First-principles data

Q: What does HISS give for cubic Mg1 Rh1 Sc1 Sn1 (space group #216)?
A: The density of electronic states g(E) within roughly 0.2 eV on either side of the Fermi level is 0.398 states/eV per atom.

Task: estimate the PBEsol result for tetragonal Ca1 In2 Mg6 (space group #123).
Answer: density of electronic states g(E) within roughly 0.2 eV on either side of the Fermi level 0.449 states/eV per atom

Q: What does SCAN give for ScZrMo4 (space group F-43m)?
A: The density of electronic states g(E) within roughly 0.2 eV on either side of the Fermi level is 0.725 states/eV per atom.

Task: estimate the HISS result for orthorhombic As3 S1 Sc4 (space group #65) (+2% biaxial strain in the (001) plane, other dimensions held).
Answer: density of electronic states g(E) within roughly 0.2 eV on either side of the Fermi level 0.207 states/eV per atom, total energy per atom referenced to zero strain 11.36 meV per atom and average of the two in-plane principal stresses (tension taken as positive) 4.420 GPa

Q: What does MS2 give for cubic Al1 La2 Mg1 (space group #225)?
A: The density of electronic states g(E) within roughly 0.2 eV on either side of the Fermi level is 0.788 states/eV per atom and the avg. Fermi velocity v_F is 2.601 10⁵ m/s.

Q: What does HSE12 give for CuMnAs (space group P4/nmm) (-3% biaxial strain in the (001) plane, other dimensions held) (remark: not the ground state; doubtful: it relaxed to a cell whose proportions differ from the given one's by over 8%)?
A: The density of electronic states g(E) within roughly 0.2 eV on either side of the Fermi level is 0.133 states/eV per atom, the spin polarisation in the vicinity of the Fermi level is -5.55 %, the maximum local spin moment is 4.540 μ_B, the total energy per atom referenced to zero strain is 18.32 meV per atom and the average of the two in-plane principal stresses (tension taken as positive) is -6.436 GPa.
When CuMnAs (tetragonal Cu2Sb type, P4/nmm) is measured, the ordered moment is 3.6 μB (film, for Mn, 300 K, neutron diffraction).

Q: What does r²SCAN give for tetragonal Pt8 Sc1 (space group #139)?
A: The density of electronic states g(E) within roughly 0.2 eV on either side of the Fermi level is 0.908 states/eV per atom.

Task: estimate the AM05+U result for InGeS (space group P4/nmm).
Answer: density of electronic states g(E) within roughly 0.2 eV on either side of the Fermi level 0.361 states/eV per atom

Task: estimate the r²SCAN result for tetragonal Hf2 Ir1 Ta1 (space group #123) (on the lattice of Hf2TaNi).
Answer: density of electronic states g(E) within roughly 0.2 eV on either side of the Fermi level 0.878 states/eV per atom, avg. Fermi velocity v_F 3.505 10⁵ m/s, isotropically averaged Drude plasma energy 4.629 eV, bare in-plane plasma frequency ω_p,ab 5.220 eV, Drude ħω_p (c-axis component) 3.129 eV and mean ρ_0 × λ over crystal directions 9.288 10⁻¹⁶ Ω m²

Q: What does HSE06 give for orthorhombic Co5 Hf1 (space group #65) (remark: doubtful: the cell isn't fully relaxed)?
A: The density of electronic states g(E) within roughly 0.2 eV on either side of the Fermi level is 0.347 states/eV per atom, the spin polarisation in the vicinity of the Fermi level is -8.62 % and the maximum local spin moment is 2.038 μ_B.

Task: estimate the PBEsol result for Heusler MnCo2Ti (space group Fm-3m) (on the lattice of MnCo2Sn).
Answer: density of electronic states g(E) within roughly 0.2 eV on either side of the Fermi level 0.524 states/eV per atom, avg. Fermi velocity v_F 2.981 10⁵ m/s, spin polarisation in the vicinity of the Fermi level 64.62 % and maximum local spin moment 3.156 μ_B

Task: estimate the HISS+SOC result for hexagonal Ge1 Hf1 Ir1 (space group #187).
Answer: density of electronic states g(E) within roughly 0.2 eV on either side of the Fermi level 0.455 states/eV per atom and avg. Fermi velocity v_F 5.293 10⁵ m/s